Simulation summary

| crystal | symmetry | system | theory | remark | result | observed |
|---|---|---|---|---|---|---|
| BeZnS2 | No. 115 | +1.5% biaxial strain in the (001) plane | r2SCAN | - | lattice parameter a 3.664 Å; length of lattice vector c 5.111 Å; theoretical density 3.352 g/cm3; average nearest-neighbour interatomic distance 2.197 Å; distance from zinc to the closest atom in its first coordination shell 2.316 Å; largest Zn–ligand distance in the first coordination shell 2.316 Å | - |
| MgHgBeS3 | No. 44 | -1.5% biaxial strain in the (001) plane | TASK | - | calculated E_g (direct) 2.715 eV | - |
| InGa3P3As | Amm2 | +1% uniaxial strain along [001], other dimensions held | GFN1-xTB (tight binding) | without LO-TO splitting | maximum zone-center phonon frequency (no LO-TO splitting) 332 cm-1 | - |
| Ba2CaH6 | Fm-3m | - | HSE06 | - | calculated E_g (direct) 3.301 eV; hole effective mass (harmonic mean over directions) 2.247 m_e; Voigt–Reuss–Hill shear modulus 15.63 GPa; Young's modulus E in the Hill approximation 38.96 GPa; elastic stiffness c11 60.70 GPa; elastic stiffness c12 8.00 GPa | - |
| SnGe3Pb6 | I-4m2 | - | HISS | - | calculated E_g 0.00 eV | - |
| CuIn2PSe2 | I-4m2 | - | WC | - | V/N 25.2 Å3/atom | - |
| ordered Rb0.5K2.5P | No. 156 | +1.5% biaxial strain in the (0001) plane | LDA | - | energy difference ΔE with respect to the unstrained lattice 1.872 meV atom⁻¹; mean biaxial stress (tension positive) 0.627 GPa | - |
| ordered ZnSn0.5Ge0.5P2 | No. 82 | - | PBEsol | - | V/N 21.0 Å3/atom | - |
| PdCd | No. 123 | - | PBEsol | - | V/N 16.5 Å3/atom | volume = 16.64 Å³/atom (diffraction) |
| PbTi2O5 | No. 59 | on the lattice of CaTi2O5 | DSH | - | calculated E_g 4.38 eV | - |
| ordered Sn0.125Ge0.125Si0.75 | No. 6 | - | r2SCAN | without LO-TO splitting | maximum zone-center phonon frequency (no LO-TO splitting) 499 cm-1 | - |
| MoAs2 | No. 12 | +6.75% shear strain between [001] and [010] | HISS | - | N(E) within ~0.2 eV of E_F 0.108 states/eV per atom; energy difference ΔE with respect to the unstrained lattice 15.27 meV atom⁻¹; σ_shear 4.373 GPa | - |